cubic F6In2MgZn in No. 225 by PET-MAD-S 1.6 (machine-learned potential) (remark: without LO-TO splitting) → highest phonon wavenumber at q = 0 (without LO–TO splitting) 450 cm⁻¹
trigonal GePb in No. 156 by PBEsol (remark: without LO-TO splitting) → highest phonon wavenumber at q = 0 (without LO–TO splitting) 225 cm⁻¹
orthorhombic GaH4InNa2 in No. 38, uniaxial strain ε = +0.8% along [001] by PET-OMat-S (machine-learned potential) (remark: without LO-TO splitting) → highest phonon wavenumber at q = 0 (without LO–TO splitting) 1589 cm⁻¹
trigonal GeSiSn in No. 164 by GFN1-xTB (tight binding) (remark: without LO-TO splitting) → highest phonon wavenumber at q = 0 (without LO–TO splitting) 369 cm⁻¹
Hf3Si3N8 in R-3m by vdW-DF3-opt2 (remark: without LO-TO splitting) → highest phonon wavenumber at q = 0 (without LO–TO splitting) 891 cm⁻¹
rhombohedral Cd4MgSe2Te3 in No. 160 by PBEsol (remark: without LO-TO splitting) → highest phonon wavenumber at q = 0 (without LO–TO splitting) 297 cm⁻¹
monoclinic NSbTe in No. 14, +2% isotropic strain within the (001) plane by HSE06+D3(BJ) (remark: without LO-TO splitting) → highest phonon wavenumber at q = 0 (without LO–TO splitting) 2463 cm⁻¹
tetragonal CsLiNaS4Ta in No. 82, at 1 gigapascals by PBEsol (remark: without LO-TO splitting) → highest phonon wavenumber at q = 0 (without LO–TO splitting) 434 cm⁻¹
rhombohedral BaPd2Sb in No. 166 by HSE06 (remark: without LO-TO splitting) → highest phonon wavenumber at q = 0 (without LO–TO splitting) 173 cm⁻¹
tetragonal In3Sn in No. 139 by PET-OMat-S (machine-learned potential) (remark: without LO-TO splitting) → highest phonon wavenumber at q = 0 (without LO–TO splitting) 100 cm⁻¹
rhombohedral Al3As3Ga4P4 in No. 160 by MACE-MPA-0 (machine-learned potential) (remark: without LO-TO splitting) → highest phonon wavenumber at q = 0 (without LO–TO splitting) 427 cm⁻¹
tetragonal Cl4Cs2I2Te in No. 139 by r2SCAN (remark: without LO-TO splitting) → highest phonon wavenumber at q = 0 (without LO–TO splitting) 260 cm⁻¹
orthorhombic Hg2SeTe2Zn in No. 44 by SG4 (remark: without LO-TO splitting) → highest phonon wavenumber at q = 0 (without LO–TO splitting) 180 cm⁻¹
C49 Si2Ti in No. 63, -1% isotropic strain within the (100) plane by HSE06 (remark: without LO-TO splitting) → highest phonon wavenumber at q = 0 (without LO–TO splitting) 485 cm⁻¹
cubic GaIr7 in No. 225 by PET-OMat-S (machine-learned potential) (remark: without LO-TO splitting) → highest phonon wavenumber at q = 0 (without LO–TO splitting) 208 cm⁻¹
ScAlN2 in R-3m, at 8 GPa by PBEsol (remark: without LO-TO splitting) → highest phonon wavenumber at q = 0 (without LO–TO splitting) 708 cm⁻¹
Rb2KTlI4 in P2/m, +2.4% uniaxial strain along [100] by PBEsol (remark: without LO-TO splitting) → highest phonon wavenumber at q = 0 (without LO–TO splitting) 108 cm⁻¹
trigonal CF2Sc2 in No. 164 by PET-MAD-S 1.6 (machine-learned potential) (remark: without LO-TO splitting) → highest phonon wavenumber at q = 0 (without LO–TO splitting) 676 cm⁻¹
Cu2HgBrCl2I in P1 by GFN1-xTB (tight binding) (remark: without LO-TO splitting) → highest phonon wavenumber at q = 0 (without LO–TO splitting) 244 cm⁻¹
tetragonal CdCu2PbS4 in No. 121, fixed Cu2CdGeS4 cell by PBEsol (remark: without LO-TO splitting) → highest phonon wavenumber at q = 0 (without LO–TO splitting) 353 cm⁻¹
tetragonal Cd4Se5Sn in No. 82 by PBEsol (remark: without LO-TO splitting) → highest phonon wavenumber at q = 0 (without LO–TO splitting) 182 cm⁻¹
monoclinic PtSSe3Zr in No. 6, fixed TiPtSSe3 cell by rVV10 (remark: without LO-TO splitting) → highest phonon wavenumber at q = 0 (without LO–TO splitting) 379 cm⁻¹
rock-salt InP in No. 225, -2.25% strain along the [111] axis, no transverse cell relaxation by PET-OMat-S (machine-learned potential) (remark: without LO-TO splitting) → highest phonon wavenumber at q = 0 (without LO–TO splitting) 150 cm⁻¹ [observed: unstrained InP (zinc blende (B3), F-43m): highest zone-centre phonon = 306.9 cm⁻¹ (confocal micro-Raman)]
tetragonal GeMo2Si7W2 in No. 107 by PET-MAD-S 1.6 (machine-learned potential) (remark: without LO-TO splitting) → highest phonon wavenumber at q = 0 (without LO–TO splitting) 432 cm⁻¹
rhombohedral AsF6Tl in No. 166 by r2SCAN (remark: without LO-TO splitting) → highest phonon wavenumber at q = 0 (without LO–TO splitting) 666 cm⁻¹
trigonal Cd3STe3Zn in No. 156 by PBEsol (remark: without LO-TO splitting) → highest phonon wavenumber at q = 0 (without LO–TO splitting) 269 cm⁻¹
hexagonal HfS2Te2W in No. 187 by LDA (remark: without LO-TO splitting) → highest phonon wavenumber at q = 0 (without LO–TO splitting) 369 cm⁻¹
tetragonal GeLi2Se4Zn in No. 121 by r2SCAN (remark: without LO-TO splitting) → highest phonon wavenumber at q = 0 (without LO–TO splitting) 372 cm⁻¹
orthorhombic MnNbTa in No. 74 by r2SCAN (remark: doubtful; without LO-TO splitting) → highest phonon wavenumber at q = 0 (without LO–TO splitting) 354 cm⁻¹
Ti2TaW5 in C2/m, +3% biaxial strain in the (001) plane by EAM (force field) (remark: without LO-TO splitting) → highest phonon wavenumber at q = 0 (without LO–TO splitting) 284 cm⁻¹
tetragonal Al5GaP6 in No. 115 by PBEsol (remark: without LO-TO splitting) → highest phonon wavenumber at q = 0 (without LO–TO splitting) 478 cm⁻¹
hexagonal RhSrZn in No. 187 by PBEsol (remark: without LO-TO splitting) → highest phonon wavenumber at q = 0 (without LO–TO splitting) 231 cm⁻¹